Compound	Symmetry	lab value	Theory	Volume per atom [Å³ per atom]
Ga8RhO12F3	P-3	-	r2SCAN+rVV10	10
KBF4	P213, #198	KBF4 (Pnma): volume = 13.97 Å³/atom (diffraction)	r2SCAN	14
BiIn2O3F3	P-1, #2	-	r2SCAN	14
In4GeTe4	I-43m, #217	-	r2SCAN+rVV10	36
RbHfAsSe	Pmmn	-	r2SCAN	32
Sc6Ta3C8	P-31m, #162	-	r2SCAN	13
VO2F	P21/c, #14	-	r2SCAN+rVV10	13
MgIn4Sn	P-6m2, #187	-	r2SCAN+rVV10	25
ErPt3Ga2	P63/mmc, #194	-	r2SCAN	17
InNb3O8	P-1, #2	-	r2SCAN+rVV10	15
AcO	Fm-3m	-	r2SCAN	19
BaAs2	P21/c, #14	BaAs2 (Pc): volume = 28.99 Å³/atom (diffraction)	r2SCAN+rVV10	30
Ge5O(AsO4)6	R-3c, #167	-	r2SCAN+rVV10	14
AcPbGe	Cmcm, #63	-	r2SCAN	31
RbCuZnTe2	I-4m2, #119	-	r2SCAN+rVV10	28
NiHf3S6	C2/m, #12	-	r2SCAN	21
Na2Nb6C3O6	P63/mcm, #193	-	r2SCAN	12
BaTh2Sb2S	P4/nmm	-	r2SCAN+rVV10	32
Mo2B	P63/mmc, #194	Mo2B (I4/mcm): volume = 12.15 Å³/atom (diffraction)	r2SCAN	13
Ba3As14	R-3m, #166	Ba3As14 (P21/c): volume = 27.58 Å³/atom (diffraction)	r2SCAN	73
Sr2BiAlO6	Fm-3m, #225	-	r2SCAN	13
KW19N30	P-62m, #189	-	r2SCAN	12
CaThBr6	Pmma, #51	-	r2SCAN+rVV10	29
Y6BeC5	P63/mcm, #193	-	r2SCAN+rVV10	17
CuMgVO4	Cmcm, #63	-	r2SCAN+U	11
RbPb2I2Br3	I-42m	-	vdW-DF3-opt2	35
NaHf2Te3	P-6m2, #187	-	r2SCAN	26
Hf3Ge4SbTe	Cmcm	-	r2SCAN	20
CaBi2Mn3O11	Pn-3, #201	-	SCAN	11
La8Ta6SiTeO32	P1, #1	-	r2SCANh	13
Tm5Ru2	C2/c	-	r2SCAN	24
BaLaPt4	F-43m, #216	-	r2SCAN	21